Formula & Space group & Functional & Shear modulus of elasticity [GPa] & Tensile modulus [GPa] & measured \\
\hline
CaF2 & Fm-3m & r2SCAN & 44 & 114 & shear modulus 42 GPa (polycrystal), Young's modulus 110 GPa \\
CaAl5 & P6/mmm & r2SCAN & 32 & 83 & - \\
LaMg2PN4 & I-42m & r2SCAN & 77 & 196 & - \\
LuBiO4 & P2/c & r2SCAN & 33 & 92 & - \\
La2Sn5 & Cmmm & r2SCAN & 31 & 79 & - \\
Ga4S3 & Pnnm & r²SCAN+rVV10 & 28 & 67 & - \\
Pb2CdTeO6 & P21/c & r²SCAN+rVV10 & 36 & 99 & - \\
Y2Ti2Co15 & R-3m & r2SCAN & 67 & 176 & - \\
CuMn31N32 & I4/mmm & r2SCAN & 127 & 318 & - \\
Sc10Ge3Te3 & P-62m & r²SCAN+rVV10 & 52 & 130 & - \\
Sr4Ti4O11 & Amm2 & r2SCAN & 93 & 234 & - \\
Ti3C2Bi & P63/mmc & r2SCAN & 77 & 196 & - \\
NdPd3Si2 & C2/m & r2SCAN & 56 & 149 & - \\
Y2Cu3Si & P21/m & r2SCAN & 36 & 96 & - \\
Ag2Cd3 & C2/m & r2SCAN & 19 & 54 & - \\
SrRhCu & Imma & r2SCAN & 33 & 89 & - \\